Simulation summary

HISS gives ZrV5W2 (I4/mmm) a calculated E_gap of 0.00 eV.
r2SCAN gives ScIn₂GaN₄ (C2/m) ((010)-plane biaxial strain: +1.5%) a softest optical mode frequency at q = 0 (negative if unstable) of -43.31 cm⁻¹, a ⟨ε_∞⟩ of 8.836 and a mean long-wavelength refractive index of 2.973.
PET-MAD-S 1.6 (machine-learned potential) predicts that chalcopyrite AgInTe₂ (+2.25% [110] uniaxial strain) has an atomic volume of 34.3 Å^3/atom. In the lab, unstrained AgInTe2 (I-42d) shows a volume of 33.02 Å³/atom (diffraction).
rev-vdW-DF2 predicts that TaIrAl (I4mm) has an E_form of -0.59 eV per atom.
r2SCAN predicts that Co2Ni3Ag (P4/mmm) (+1.5% biaxial strain in the (001) plane) has a magnetization M of 0.99 Bohr magnetons per atom.
r2SCAN predicts that RbNaMg₂As₂ (P4mm) has an E_form of -0.79 eV per atom.
MACE-MPA-0 (machine-learned potential) predicts that Ru₂TiMoSi₄ (Pm) has a softest optical mode frequency at q = 0 (negative if unstable) of 92.25 cm⁻¹.
PET-MAD-S 1.6 (machine-learned potential) gives SrAgGaN (P4/nmm) a softest optical mode frequency at q = 0 (negative if unstable) of 71.08 cm⁻¹.